Computed values

Zn2SeTe in R3m was studied in Stillinger-Weber (force field), where its average volume per atom equals 26 Å³/atom. Au1 In8 Ni1 in C222 was studied in MACE-MPA-0 (machine-learned potential), where its average volume per atom equals 24 Å³/atom. CdHgZn3Te5 in Cm was studied in Stillinger-Weber (force field), where its average volume per atom equals 30 Å³/atom. Within PET-OMAD-S (machine-learned potential), Nb6 Pd1 Pt1 in P4/mmm ((110) plane strained biaxially by +0.5%) is found to have an average volume per atom of 17 Å³/atom. C1 Sn1 Te1 Zn1 in I212121 ((001) plane strained biaxially by -2%) was studied in PET-OMat-S (machine-learned potential), where its average volume per atom equals 22 Å³/atom. Within DFT-PBEsol, C2 Cr4 Ge1 Zn1 in P-6m2 is found to have an average volume per atom of 11 Å³/atom. Within PET-OMAD-S (machine-learned potential), TaNb5C2N4 in C2/m (+1.6% biaxial strain in the (010) plane) is found to have an average volume per atom of 11 Å³/atom. rutile magnesium difluoride in P42/mnm (+1.6% [110] uniaxial strain) was studied in DFT-PBE, where its average volume per atom equals 11 Å³/atom. Experimentally, unstrained MgF2 (P42/mnm) has a volume of 10.88 Å³/atom (diffraction). Within DFT-PBEsol, CoSb2 in Pnnm (-3% biaxial strain in the (010) plane) is found to have an average volume per atom of 19 Å³/atom. B3 Ni1 Pd2 in Cmcm (+1% [010] uniaxial strain) was studied in CHGNet 0.3.0 (machine-learned potential), where its average volume per atom equals 10 Å³/atom. Within rigid-ion Morse (force field), Mn2NiO3 in P-3m1 is found to have an average volume per atom of 10 Å³/atom. Within MACE-MPA-0 (machine-learned potential), Ir2PtCoSi4 in Pm is found to have an average volume per atom of 14 Å³/atom.